Calculated properties

ZnO in P63/mmc
functional: PBE+D3(BJ)
calculated E_g: 0.69 eV
observed: ZnO (P63mc): band gap = 3.4 eV (0 K)

Ti2N2O in Cmc21
functional: GW (G0W0 from PBEsol)
calculated E_g: 3.47 eV

tetragonal LaC2 in I4/mmm, uniaxial [001] strain of +0.8%
functional: r2SCAN meta-GGA
calculated E_g: 0.00 eV
observed: unstrained LaC2 (I4/mmm): band gap = 0 eV (a metal, no gap)

Zn3MgO4 in P3m1, (0001) biaxial strain, ε = -1.2%
functional: GGA-PBEsol
calculated E_g: 1.04 eV
observed: Zn3MgO4 (alloy, P63mc): band gap = 3.83 eV (film, optical absorption)